Computed values

With DFT-HSE06, we obtain for vysotskite (PdS) a unit-cell parameter a of 6.444 Å and a lattice parameter c of 6.617 Å. As measured, it has a = 6.429, c = 6.608 Å (diffraction).
Calculations on CsCl-type ZrRu with BEEF-vdW, with its ensemble's spread yield a formation energy from the elements of -0.68 eV per atom. When ZrRu (Pm-3m) is measured, the formation enthalpy is -137 kJ/mol (calorimetry).
Calculations on EuMnO3 (Pnma, no. 62) with r2SCAN+rVV10 yield a net magnetic moment μ of 0.57 Bohr magnetons per atom.
Calculations on AgTe (Pnma, no. 62) with DFT-PBEsol yield a theoretical minimum direct energy gap of 0.32 eV. In experiments on AgTe (Pnma), the band gap is 0.73 eV (orthorhombic).